orthorhombic Sr$_2$PdGa$_3$ (space group Pmm2, No. 25) / optB88-vdW (remark: doubtful: it relaxed to a cell whose proportions differ from the given one's by over 8%) / volume per atom 24.9 Å³ per atom
tetragonal Ca$_4$Bi$_2$O (space group I4/mmm, No. 139) / PBEsol / volume per atom 25.8 Å³ per atom
TaMo7 (space group Im-3m) / EAM (force field) / volume per atom 15.8 Å³ per atom
orthorhombic Al$_5$PAsSb$_3$ (space group Imm2, No. 44) / MS0 / volume per atom 26.4 Å³ per atom
IrPtGe4 (space group P4/mmm) / r2SCAN / volume per atom 17.6 Å³ per atom
tetragonal CaHfNbIr$_2$ (space group I-4m2, No. 119) / r²SCAN-L / volume per atom 21.4 Å³ per atom
monoclinic Cu$_3$AlGa$_2$O$_6$ (space group C2/m, No. 12) / PBEsol / volume per atom 10.6 Å³ per atom
rhombohedral CaMgTe$_2$ (space group R-3m, No. 166), -3.6% equibiaxial strain in (0001) / PBEsol / volume per atom 27.1 Å³ per atom
Hf3ZrV4Ge4 (space group I4mm) / HSE12 / volume per atom 16.4 Å³ per atom
hexagonal VTe$_2$ (space group P-6m2, No. 187), +2% equibiaxial strain in (0001) / rVV10 / volume per atom 28.0 Å³ per atom; vs observed: unstrained VTe2 (C2/m): volume 24.47 Å³/atom (diffraction)
tetragonal TaAu (space group P4/nmm, No. 129) / PET-OMat-S (machine-learned potential) / volume per atom 17.9 Å³ per atom
hexagonal ordered Si$_{0.5}$Sn$_{0.5}$ (space group P6$_3$mc, No. 186) / LDA / volume per atom 25.9 Å³ per atom
trigonal K$_3$HF$_2$ (space group P-3m1, No. 164) / MS0 / volume per atom 20.1 Å³ per atom
trigonal ScZr$_2$N$_3$ (space group P-3m1, No. 164) / vdW-DF3-opt2 / volume per atom 11.8 Å³ per atom
cubic spinel Ge$_3$N$_4$ / mBEEF / volume per atom 9.8 Å³ per atom
orthorhombic Y$_2$Ir$_2$In (space group Immm, No. 71) / MS-PBEl / volume per atom 21.5 Å³ per atom
rhombohedral Ge$_4$SnSSe$_4$ (space group R3m, No. 160) / HSE06 / volume per atom 23.8 Å³ per atom
La2Rh3Ge (space group R-3m), -4.5% biaxial strain in the (0001) plane / HSEsol / volume per atom 17.3 Å³ per atom
rhombohedral CdHfN$_2$ (space group R-3m, No. 166) / SOGGA / volume per atom 14.6 Å³ per atom
trigonal Sn$_4$Ge$_2$SeTe$_5$ (space group P3m1, No. 156) / r2SCAN / volume per atom 30.5 Å³ per atom
tetragonal LaAgZnGa$_2$ (space group I-4m2, No. 119) / HSE06 / volume per atom 20.6 Å³ per atom
tetragonal YSc$_2$InN (space group P4/mmm, No. 123) / r²SCAN+D3(BJ)-ATM / volume per atom 19.1 Å³ per atom
SbAl3P4 (space group P3m1) / r2SCAN / volume per atom 22.9 Å³ per atom
lonsdaleite Si / HSE06 / volume per atom 20.1 Å³ per atom; vs observed: Si (Fd-3m): volume 20.02 Å³/atom (diffraction)
orthorhombic GaAlBSb$_3$ (space group Imm2, No. 44) / PBEsol / volume per atom 24.9 Å³ per atom
La4Pt4MgCd (space group C2/m) / r2SCAN / volume per atom 24.0 Å³ per atom
ZrGeSb (space group P4/nmm) / PET-OMAD-S (machine-learned potential) / volume per atom 20.6 Å³ per atom
orthorhombic B$_4$PAs$_2$Sb (space group Pmm2, No. 25), -0.5% equibiaxial strain in (100) / r2SCAN / volume per atom 14.1 Å³ per atom
trigonal Pt$_9$Al$_2$Sn (space group P-3m1, No. 164) / PBEsol / volume per atom 15.1 Å³ per atom
trigonal ZrHfNbN$_3$ (space group P3m1, No. 156), -0.75% equibiaxial strain in (0001) / PET-OMat-S (machine-learned potential) / volume per atom 11.5 Å³ per atom
Y2CN2O2 (space group P63/mmc), +1.5% uniaxial strain along [0001] / PET-OMat-S (machine-learned potential) / volume per atom 14.2 Å³ per atom
Li4Cl3Br (space group Pm-3m), -1.2% biaxial strain in the (001) plane / PET-OMat-S (machine-learned potential) / volume per atom 17.8 Å³ per atom